{"compound": "KTaO3", "space_group": "#65", "method": "AM05", "average volume per atom [Å³ per atom]": 13.4, "lab value": "KTaO3 (Pm-3m): volume 12.69 Å³/atom (298 K, diffraction)"}
{"compound": "ZrWS3Se", "space_group": "#6", "system": "+4.5% uniaxial strain along [001], other dimensions held", "method": "TM", "density of electronic states g(E) within roughly 0.2 eV on either side of the Fermi level [states/eV per atom]": 0.663}
{"compound": "K3TaSeTe3", "space_group": "#160", "system": "+1% uniaxial strain along [0001], other dimensions held", "method": "r2SCAN", "harmonic mean of the directional hole effective masses [m_0]": 0.717}
{"compound": "Ti5Ru3", "space_group": "#229", "method": "HSE06", "remark": "without LO-TO splitting", "highest optical phonon frequency at Γ [cm^-1]": 333}